With PET-OMAD-S (machine-learned potential), we obtain for Sn₃Ga₄Si (I4̄2m) a volume per atom of 21 Å³ per atom.

Calculations on NbTaTiN₃ (Imm2) (ε_[010] = +0.5%, uniaxial) with DFT (PBEsol) yield a volume per atom of 10 Å³ per atom.

Calculations on GeSe (Cmcm) with rev-vdW-DF2 yield a volume per atom of 23 Å³ per atom. Experiment gives GeSe (Pnma) a volume of 22.91 Å³/atom (diffraction).

With DFT (PBE), we obtain for SnZnO₂ (Imma) a volume per atom of 19 Å³ per atom.

Calculations on V6RuGe (Pm-3) with DFT (PBE) yield a volume per atom of 14 Å³ per atom.

With SevenNet-l3i5 (machine-learned potential), we obtain for MoTiGe₂ (P6̄m2) (biaxial ε∥ = +2.4%, (0001) plane) a volume per atom of 17 Å³ per atom.

With DFT (PBE), we obtain for ZrTaSi4 (F222) a volume per atom of 16 Å³ per atom.

Calculations on MnVBa₃O₈ (R3m) with DFT (PBEsol) yield a volume per atom of 16 Å³ per atom.

Calculations on FeCoAgPb (F-43m) (at 6 GPa) with DFT (PBE) yield a volume per atom of 16 Å³ per atom.

With PET-MAD-S 1.6 (machine-learned potential), we obtain for BiSbTe3 (R3m) (at 2 GPa) a volume per atom of 31 Å³ per atom.

With DFT (PBEsol), we obtain for Heusler SnNi₂Mn a volume per atom of 13 Å³ per atom. In experiments on it, the volume is 13.85 Å³/atom (diffraction).

With PET-OMat-S (machine-learned potential), we obtain for RuCu2 (Fm-3m) a volume per atom of 16 Å³ per atom.

Calculations on ZrSi₂O₆ (C222) with DFT (PBE) yield a volume per atom of 17 Å³ per atom.

With r2SCAN meta-GGA, we obtain for SnTiBa₂O₆ (Fm3̄m) a volume per atom of 13 Å³ per atom.

Calculations on RuTiSr₂O₆ (P4/mmm) with DFT (PBEsol) yield a volume per atom of 12 Å³ per atom.

With PET-OMAD-S+D3(BJ) (machine-learned potential), we obtain for zinc blende boron phosphide a volume per atom of 11 Å³ per atom. As measured, BP (F-43m) has a volume of 11.77 Å³/atom (diffraction).

With DFT (PBEsol), we obtain for zinc-blende GaN (F-43m) (at 4 GPa) a volume per atom of 11 Å³ per atom. When GaN (P63mc) at ambient pressure is measured, the volume is 11.52 Å³/atom (diffraction).

Calculations on SnAuLi₂ (F4̄3m) with r2SCAN meta-GGA yield a volume per atom of 17 Å³ per atom. Measurements on it find a volume of 16.68 Å³/atom (diffraction).

With SevenNet-0 (machine-learned potential), we obtain for LiNO3 (R-3c) a volume per atom of 10 Å³ per atom.

With PBE+D3, we obtain for Cd₄Be₃SeTe₆ (Cm) a volume per atom of 28 Å³ per atom.

With PET-MAD-S 1.6 (machine-learned potential), we obtain for Zn₃PSb (Pmm2) a volume per atom of 21 Å³ per atom.

Calculations on Pt₃Co₂Si₁₀ (I4/mmm) (under 1.5 GPa pressure) with PET-MAD-S 1.6 (machine-learned potential) yield a volume per atom of 14 Å³ per atom.

Calculations on Zn₇MgO₈ (C2/m) (biaxial ε∥ = +0.5%, (001) plane) with PET-OMAD-S (machine-learned potential) yield a volume per atom of 10 Å³ per atom.

Calculations on TiO2 (Fd-3m) with PET-OMAD-S+D3(BJ) (machine-learned potential) yield a volume per atom of 24 Å³ per atom. Experimentally, TiO2 (P42/mnm) has a volume of 10.41 Å³/atom (diffraction).

Calculations on RuZrSi₂ (P4/mmm) with DFT (PBE) yield a volume per atom of 15 Å³ per atom.

With revPBE, we obtain for cinnabar HgTe (P3121) a volume per atom of 33 Å³ per atom. In experiments on HgTe (F-43m), the volume is 33.85 Å³/atom (diffraction).

With PET-OMat-S (machine-learned potential), we obtain for NiPd₃Co₂Fe₂ (P2/m) (biaxial ε∥ = -0.8%, (001) plane) a volume per atom of 13 Å³ per atom.

With DFT (PBE), we obtain for MnMgF₄ (Cmmm) (ε_[010] = +2%, uniaxial) a volume per atom of 13 Å³ per atom.

Calculations on FePS₃ (iron phosphorus trisulfide) (C2/m) (biaxial ε∥ = +1.5%, (001) plane) with rVV10 yield a volume per atom of 20 Å³ per atom. Experimentally, unstrained FePS3 (C2/m) has a volume of 19.57 Å³/atom (diffraction).

With PBEsol+SOC, we obtain for Ti (titanium) (Im3̄m) a volume per atom of 17 Å³ per atom. When it is measured, the volume is 17.68 Å³/atom (298 K, diffraction).

Calculations on SnAl (P6₃/mmc) with DFT-LDA yield a volume per atom of 23 Å³ per atom.

With PET-OMat-S (machine-learned potential), we obtain for tetragonal perovskite lead titanate (biaxial ε∥ = -2%, (110) plane) (remark: doubtful: it relaxed to a cell whose proportions differ from the given one's by over 8%) a volume per atom of 14 Å³ per atom. Experimentally, unstrained PbTiO3 (P4mm) has a volume of 12.63 Å³/atom (diffraction).